Computed values

PtTe in P-3m1 by r2SCAN+D4 => mean atomic volume 23.6 Å3/atom; vs experiment: PtTe (P63/mmc): volume = 19.93 Å³/atom (diffraction)
Cu2Ag6Zn3Si2 in Pmma by r²SCAN => mean atomic volume 15.5 Å3/atom
CrZrV2O6 in R3 by r²SCAN => mean atomic volume 10.7 Å3/atom
CdCuSi3Sb5 in P1 by r2SCAN+rVV10 => mean atomic volume 27.6 Å3/atom
NdPt3B in P4mm by r²SCAN => mean atomic volume 16.4 Å3/atom; vs experiment: volume = 16.06 Å³/atom (diffraction)
matlockite-type bismuth oxyiodide by r²SCAN => mean atomic volume 25.7 Å3/atom; vs experiment: volume = 24.34 Å³/atom (295 K, diffraction)
Pt6Si5 in P21/m by r²SCAN => mean atomic volume 15.3 Å3/atom
Ru2PaY2 in C2/c by r²SCAN => mean atomic volume 23.0 Å3/atom
In6BeTe4 in P6_3mc by r²SCAN => mean atomic volume 33.7 Å3/atom
ScY3O6 in R-3 by r²SCAN => mean atomic volume 14.1 Å3/atom
Au4Gd2O9 in P4_2/mnm by r²SCAN => mean atomic volume 14.2 Å3/atom
Mn3Cr2As3 in I4/mmm by r²SCAN => mean atomic volume 16.9 Å3/atom
rock-salt silver chloride by r²SCAN => mean atomic volume 21.3 Å3/atom; vs experiment: volume = 21.33 Å³/atom (diffraction)
RuGa2Al in P42nm by r²SCAN => mean atomic volume 17.5 Å3/atom
Ni2HfCaSb2 in I-42d by r²SCAN => mean atomic volume 19.9 Å3/atom
Sn5AlIr4ZrSc4Li5 in I-4 by r2SCANh => mean atomic volume 17.0 Å3/atom